Calculated properties

TaSi5C4Ge2 in P3m1, #156 was studied in r2SCAN, where its volume equals 13.7 Å³/atom. Within PBEsol, Mg4ZnO5 in I4/m is found to have a mean electron mass of 0.32 m_e. When Ti2Cd (I4/mmm) is measured, the volume is 18.36 Å³/atom (diffraction). Within MACE-MPA-0 (machine-learned potential), Ti2Cd in Fmmm, #69 is found to have a volume of 18.3 Å³/atom. Within HISS, chalcopyrite BeSnAs2 is found to have a calculated band gap of 1.65 eV. Ba2ScO3F in P4/nmm, #129 (under uniaxial strain of -2.4% in the [001] direction) was studied in PET-OMat-S (machine-learned potential), where its lowest optical phonon at the zone centre (negative if imaginary) equals 43.70 cm⁻¹. MgTl2SiSe4 in I-42m, #121 was studied in SCAN+rVV10, where its hole mass (harmonic mean over directions) equals 0.583 m_e. Within PBEsol, V2ZnPd5 in I4/mmm is found to have a calculated band gap of 0.00 eV. Ba4BiAsO8 in Cmmm, #65 was studied in SevenNet-0+D3(BJ) (machine-learned potential), where its lowest optical phonon at the zone centre (negative if imaginary) equals 31.97 cm⁻¹. Within r2SCAN, ZnCuSb2 in Amm2 is found to have a volume of 22.2 Å³/atom. In the lab, unstrained CdTe (F-43m) shows a volume of 34.01 Å³/atom (diffraction). Within PET-OMat-S (machine-learned potential), zinc-blende CdTe in F-43m (+3% uniaxial strain along [001]) is found to have a volume of 36.6 Å³/atom. Cs2CaMg2S4 in C2/m, #12 was studied in PBEsol, where its energy of formation equals -1.56 eV/atom. Within LC-ωPBE, LaAl4AgS8 in R3m, #160 is found to have a calculated smallest direct gap of 7.483 eV. Sc4Te3SeS3 in C2, #5 was studied in DD-r2SCANH, where its calculated smallest direct gap equals 1.772 eV. Within vdW-DF, Hf3STe5 in P3m1, #156 is found to have an energy of formation of -1.01 eV/atom. Within HSE12s, NbRuCo2 in P4/mmm, #123 is found to have a bulk modulus of 272 GPa. Mo8NbW in P-1, #2 was studied in BEEF-vdW, where its volume equals 16.1 Å³/atom. Within PET-OMat-S (machine-learned potential), BaPtGa2 in R-3m is found to have a lowest optical phonon at the zone centre (negative if imaginary) of 52.16 cm⁻¹. Within OFR2, ordered Si0.5Sn0.5 in Pmma, #51 (under biaxial strain of +3.6% in the (001) plane) is found to have an energy relative to the unstrained cell of 21.41 meV/atom and a mean in-plane stress, positive in tension of 3.445 GPa. Within PBEsol, SrCaPt3Zn in R3m, #160 (at p = 10 GPa) is found to have a lowest optical phonon at the zone centre (negative if imaginary) of 80.13 cm⁻¹. KInSe2 in P-3m1, #164 was studied in optB88-vdW, where its hole mass (harmonic mean over directions) equals 0.604 m_e. Within HSE06, Gd2La2ON3 in Pm, #6 (remark: doubtful: the cell and its end members may not have kept one structure) is found to have an energy of mixing from GdLaO2 and GdLaN2 in the R-3m structure of -72.15 meV/atom. Within WC, CsCdP in P-6m2, #187 (remark: doubtful: the gap is so narrow that the bands may be inverted) is found to have a mean electron mass of 0.05 m_e. Within PBEsol, RuRhAu2 in I-4m2 is found to have a bulk modulus of 239 GPa. AgTlGeBr6 in P312, #149 was studied in PBEsol, where its lowest optical phonon at the zone centre (negative if imaginary) equals 12.07 cm⁻¹. Within PBEsol, Cs4H4TeS3 in Cm, #8 (remark: without LO-TO splitting) is found to have a top optical phonon of 3958 cm-1. Within PBEsol, CsLiSe in P42/mmc, #131 is found to have a hole mass (harmonic mean over directions) of 1.583 m_e, an elastic constant C11 of 22.77 GPa, an elastic constant C12 of 24.99 GPa, an elastic constant C13 of 12.50 GPa and an elastic constant C33 of 31.38 GPa. LaAgSn in F-43m, #216 was studied in RPA@r2SCAN, where its energy of formation equals -0.61 eV/atom. Within r2SCAN, ordered Mg0.75Cd0.25O in Pmmm, #47 (uniaxial strain ∥ [100]: +1.5%, transverse dimensions constant) (remark: without LO-TO splitting) is found to have a top optical phonon of 577 cm-1. Within rev-vdW-DF2, ZrRhPdCu in Pmmm, #47 (remark: doubtful: it includes the strain energy of another functional's geometry) is found to have an energy of formation of -0.62 eV/atom. AuZn5 in P-62m, #189 (at p = 10 GPa) was studied in PBEsol, where its density of states within about 0.2 eV of the Fermi level equals 0.154 states/eV per atom. MgZn2S2Te in P3m1, #156 was studied in mBEEF, where its volume equals 23.8 Å³/atom. Within PET-OMat-S (machine-learned potential), 2H-AlP (+1.6% biaxial (0001) strain at constant perpendicular cell length) is found to have an energy relative to the unstrained cell of 6.690 meV/atom and a mean in-plane stress, positive in tension of 3.087 GPa.